| Formula | Space group | Case | Theory | Remark | Result | measured |
|---|---|---|---|---|---|---|
| Fe2Co | I4/mmm | - | PBEsol | not the ground state | ρ_calc 9.044 g/cm3; average nearest-neighbour interatomic distance 2.429 Å; cell length a 2.429 Å; lattice parameter c 10.62 Å; average of the 12 shortest interatomic distances from the Co site 2.432 Å | - |
| SnGeSiS₆ | Cc | P = 1 GPa | PBE | - | volume 24.5 Å³/atom | - |
| antifluorite K₂ReBr₆ | - | - | PBE | not the ground state | volume 33.5 Å³/atom | volume 31.65 Å³/atom (diffraction) |
| tetradymite-type Sb2SeTe2 | R-3m | +3% biaxial strain in the (0001) plane, other dimensions held | MACE-MPA-0+D3(BJ) (machine-learned potential) | - | lowest q = 0 optical phonon frequency ν_opt (minus sign if imaginary) 49.42 1/cm | - |
| WRe3O12 | Pmm2 | -0.8% uniaxial strain along [100] | r2SCAN | - | calculated band gap 0.00 eV | - |
| 3C-SiC | F4̄3m | -2% (001) biaxial strain | EDIP (force field) | without LO-TO splitting | maximum zone-center phonon frequency (no LO-TO splitting) 1119 1/cm | unstrained SiC (3C (zinc blende), F-43m): highest zone-centre phonon 797.5 cm⁻¹ (292 K, FTIR reflectance) |
| titanium zirconium oxide (TiZrO₄) | R3̄m | P = 9 GPa | PBEsol | - | electron effective mass m* 0.87 mₑ | - |
| Al₈P₂As₃Sb₃ | P3m1 | under uniaxial strain of +2.4% in the [0001] direction | HSE06@PBE | - | calculated band gap 0.91 eV | - |
| rubidium silver manganese fluoride (Rb₂AgMnF₆) | Fm3̄m | under uniaxial strain of -1.6% in the [111] direction | vdW-DF-cx | - | density of states within about 0.2 eV of the Fermi energy 0.218 states/eV per atom; spin polarization near the Fermi level 100 %; largest single-site spin moment (m_max) 3.663 μ_B | - |
| platinum nickel silicide (Pt₅NiSi₃) | Amm2 | - | PBE | - | density of states within about 0.2 eV of the Fermi energy 0.221 states/eV per atom | - |
| titanium oxide (TiO₂) | Fd3̄m | P = 4.5 GPa | GW (G₀W₀@PBE) | - | calculated minimum direct band gap 5.752 eV | TiO2 (anatase, I41/amd) at ambient pressure: smallest direct gap 3.5 eV |
| intermetallic MnGa₄ | Im3̄m | +3.6% biaxial strain parallel to (001), zero out-of-plane strain | PBEsol | - | magnetic moment per atom 0.00 μB/atom | - |
| KLiH₂S₂ | P4̄m2 | - | PBEsol | doubtful | hole effective mass (harmonic mean over directions) 1.126 mₑ | - |
| Ta3CN2 | Amm2 | +1.5% biaxial strain in the (010) plane | PBEsol | - | cell length a 2.955 Å; b-axis length 9.062 Å; lattice parameter c 5.249 Å; ρ_calc 13.77 g/cm3; average nearest-neighbour interatomic distance 2.094 Å; shortest bond length from N to its first coordination sphere 2.035 Å | - |
| niobium phosphide (NbP) | P6̄m2 | - | PBE | - | volume 16.0 Å³/atom | - |
| marcasite FeTe2 | Pnnm | - | rev-vdW-DF2 | - | enthalpy of formation -0.22 eV per atom | formation enthalpy -17.2 kcal/mol (298 K) |
| simple cubic Bi | Pm-3m | - | r2SCAN | - | cell length a 3.256 Å; ρ_calc 10.05 g/cm3; average nearest-neighbour interatomic distance 3.256 Å | Bi (R-3m): density 9747 kg/m³ (293 K) |
| Sn3Ge3N8 | Pm | - | PBEsol | - | calculated minimum direct band gap 0.760 eV | - |
| GeHf₅N₈ | F4̄3m | - | PBEsol | - | volume 12.5 Å³/atom | - |
| tantalum zirconium niobium silicide (TaZr₂NbSi₄) | Pmmm | - | revTPSS | - | calculated band gap 0.00 eV | - |
| intermetallic HfZr | R3̄m | P = 3 GPa | PBE | - | volume 22.2 Å³/atom | - |
| CdI2 | - | sheet, -3% biaxial strain in its plane | PBEsol+D3 | - | ionization potential 5.75 eV | - |
| Na₂ZnSi₂O₆ | Fdd2 | +2.25% uniaxial deformation along [010], cell otherwise fixed | PBE | - | average nearest-neighbour interatomic distance 1.790 Å; shortest bond length from Zn to its first coordination sphere 1.967 Å; maximum distance from Zn to its first-shell neighbors 1.997 Å | - |
| sodium bismuth hafnium oxide (NaBiHf₂O₆) | R3 | - | PBEsol | - | Debye temperature derived from elastic moduli 398.4 K | - |
| copper gallium selenide (CuGaSe₂) | P6₃/mmc | +3% biaxial strain parallel to (0001), zero out-of-plane strain | PBEsol | - | average nearest-neighbour interatomic distance 2.354 Å; shortest bond length from Ga to its first coordination sphere 2.631 Å; maximum distance from Ga to its first-shell neighbors 2.631 Å | - |
| Na4ZrCO6 | C2 | +3% biaxial strain in the (010) plane, other dimensions held | PBE0@PBE | - | calculated minimum direct band gap 5.697 eV | - |
| yttrium tantalum oxide (YTaO₄) | P4̄m2 | - | PBEsol | - | cell length a 3.553 Å; lattice parameter c 5.339 Å; ρ_calc 8.225 g/cm3; average nearest-neighbour interatomic distance 2.094 Å; shortest interatomic distance involving Ta 2.018 Å | YTaO4 (phase not stated): density 7.5 g/cm³ (Nb-activated phosphor) |
| intermetallic MnCo₃ | P2/m | - | WC | doubtful: it includes the strain energy of another functional's geometry | enthalpy of formation 0.12 eV per atom | - |
| LaIr3 | R-3m | +0.8% biaxial strain in the (0001) plane | PBEsol | doubtful: the average over energy may be far from the value at the Fermi level itself, and can even change the other way | density of states within about 0.4 eV of the Fermi energy 0.877 states/eV per atom | - |
| Cu2CdSnO4 | C2/m | - | PBEsol | without LO-TO splitting | maximum zone-center phonon frequency (no LO-TO splitting) 651 1/cm | - |
| cadmium mercury chloride (CdHgCl₄) | C2/m | - | PET-OMAD-S+D3(BJ) (machine-learned potential) | - | volume 23.7 Å³/atom | - |
| Pd₂Ni₂GeSi₃ | Pm | -0.75% (010) biaxial strain | r2SCAN | - | maximum distance from Ge to its first-shell neighbors 2.750 Å; lattice strain perpendicular to the (010) planes 0.898 % | - |